TiNbO3 (R-3) was studied in DFT-r2SCAN (remark: the magnetic order is undecided), where its total magnetic moment per atom equals 0.0 μB per atom.
The (110) surface of Li2PtAl (F-43m) was studied in DFT-r2SCAN, where its E_vac − EF equals 3.9 eV.
The (111) surface of Mg4Ir7Si6 (Im-3m) was studied in DFT-r2SCAN, where its E_surf equals 1.7 J/m².
Within DFT-r2SCAN, BaAc3Cu2N4 (Amm2) is found to have an E_surf for the lowest-energy termination of the most easily formed face of 0.58 J/m² and a work function of the most stable termination of the lowest-energy surface of 2.00 eV.
ZnV7O17 (P-1) was studied in DFT-r2SCAN, where its total magnetic moment per atom equals 0.0 μB per atom.
Within DFT-r2SCAN, AcSnGe (Cmcm) is found to have a bulk modulus K of 59 GPa.
Within DFT-r2SCAN, ThTa2 (P63/mmc) is found to have a volume per atom of 23 Å³/atom.
Cs8PdI6 (P4/mmm) was studied in r2SCAN+rVV10, where its bulk modulus K equals 12 GPa.
Sr3IrAsH5 (P-6) was studied in DFT-r2SCAN, where its density equals 5.38 g cm⁻³, its energy relative to the most stable decomposition products equals 108 meV atom⁻¹ and its cohesive energy of the solid equals 3.44 eV per atom.
LaBi15W8O48 (P1) was studied in r2SCAN+rVV10, where its total magnetic moment per atom equals 0.0 μB per atom.
Within r2SCAN+U+rVV10, the (010) surface of Cu2V2O7 (Cmcm) is found to have an ionization potential (IP) of 8.1 eV.
Rb2HfO2(O2) (C2/c) was studied in DFT-HSE06, where its computed band gap Eg equals 5.4 eV.
Within DFT-r2SCAN, Li2Ta5Ru3Ir3Al2Sn3 (Imm2) is found to have a total magnetic moment per atom of 0.0 μB per atom.
Within r2SCAN+rVV10, BeZnAsI (Cc) is found to have a bulk modulus K of 45 GPa.
LiLaYTiO5Cl (P4/nmm) was studied in r2SCAN+rVV10, where its bulk modulus K equals 103 GPa.
Mg2AlB5 (R-3m) was studied in DFT-r2SCAN, where its volume per atom equals 10 Å³/atom.
Within DFT-r2SCAN, SrBe2N2 (I4/mcm) is found to have a density of 3.75 g cm⁻³, an energy relative to the most stable decomposition products of -122 meV atom⁻¹ and a cohesive energy of the solid of 5.02 eV per atom.
Ir4Sb5Te3 (R3) was studied in DFT-r2SCAN, where its bulk modulus K equals 133 GPa.
Within DFT-HSE06, Hg9Cd11Te4S16 (P-4) is found to have a computed minimum direct band gap of 0.98 eV and a computed band gap in the presence of spin-orbit coupling of 0.84 eV.
KPt5 (P6/mmm) was studied in DFT-r2SCAN, where its density equals 15.09 g cm⁻³, its cohesive energy of the solid equals 5.00 eV per atom and its N(EF) equals 0.79 per eV per atom.
BaSrCu2 (Pmmn) (element: Ga) was studied in DFT-r2SCAN, where its average binding energy of interstitial Ga equals 0.760 eV per atom, its ΔV/V0 on Ga insertion equals 12.7 %, its gallium atoms accommodated per host formula unit equals 1 and its decomposition energy after filling with gallium (negative if stable) equals 77 meV atom⁻¹.
CsMgScS3 (Cmcm) was studied in DFT-HSE06, where its computed minimum direct band gap equals 3.54 eV and its computed band gap in the presence of spin-orbit coupling equals 3.28 eV.
Cs2Ba4CuZn4Ge4Si25 (I-4) was studied in DFT-r2SCAN, where its density equals 4.09 g cm⁻³, its energy relative to the most stable decomposition products equals 29 meV atom⁻¹, its cohesive energy of the solid equals 3.98 eV per atom and its N(EF) equals 0.28 per eV per atom.
Within DFT-r2SCAN, Sc37Si30S7 (C2/m) is found to have a volume per atom of 19 Å³/atom.
Within DFT-r2SCAN, spinel MgRh2O4 is found to have a volume per atom of 11 Å³/atom. In experiments on MgRh2O4 (Fd-3m), the volume is 11.08 Å³/atom (diffraction).
The (1-10) surface of Sm2SiO4(SeO4) (P-1) was studied in r2SCAN+rVV10 (remark: 4f levels left out), where its ionization potential (IP) equals 6.9 eV.
Within r2SCAN+U, TlFe7Mo12O48 (P1) is found to have a formation energy per atom of -1.8 eV per atom.
Within DFT-HSE06, GeSi2O6 (C2/c) is found to have a volume per atom of 11 Å³/atom.
The (0001) surface of La5InN4 (P6_3/mmc) was studied in DFT-r2SCAN, where its E_surf equals 1.0 J/m².
KTh2(AsO4)3 (C2/c) was studied in DFT-r2SCAN, where its volume per atom equals 15 Å³/atom.
PbY7Bi8Te24 (R3m) was studied in r2SCAN+rVV10, where its formation energy per atom equals -0.8 eV per atom.
A-type Nd2O3 was studied in DFT-r2SCAN, where its formation energy per atom equals -3.6 eV per atom. Experiment gives Nd2O3 (P-3m1) a formation enthalpy of -1807 kJ/mol (298.15 K).